Computed values

Crystal; Space group; Case; Method; Remark; Result; measured
Mo3Si5C8; P3m1; (0001) biaxial strain, ε = +0.75%; PET-MAD-S 1.6 (machine-learned potential); -; "elastic strain energy 1.704 meV per atom; average of the two in-plane principal stresses (tension taken as positive) 3.215 GPa"; -
CuInCl4; Cmmm; at 6 GPa; PBEsol; doubtful; a 7.939 angstrom; -
potassium bismuth hafnium oxide KBiHf2O6; Pmm2; -; HSE06@PBE; -; computed direct gap E_g,dir 4.910 eV; -
CsCl-type AlNi; -; fixed AlCu cell; PBE; -; "electronic density of states near the Fermi level (within about 0.2 eV) 0.464 states/eV per atom; mean Fermi speed 6.938 10⁵ m/s; largest single-site spin moment (m_max) 0.000 μ_B"; -
Hf3ZrO8; Cmmm; at 5 GPa; PBE0@PBE; -; computed direct gap E_g,dir 6.168 eV; -
rhodium boride Rh5B4; P63/mmc; (10-10) biaxial strain, ε = +2.4%; PBEsol; -; cell volume per atom 11 Å³/atom; unstrained Rh5B4 (P63/mmc): volume 10.72 Å³/atom (diffraction)
titanium nitride TiN; P63/mmc; uniaxial strain ∥ [11-20]: +2%; PBEsol; -; "electronic density of states near the Fermi level (within about 0.2 eV) 0.552 states/eV per atom; elastic strain energy 5.198 meV per atom; uniaxial tensile stress (negative in compression) 8.976 GPa"; -
AlBNP; P3m1; -1% biaxial strain in the (0001) plane; r²SCAN; -; computed direct gap E_g,dir 1.728 eV; -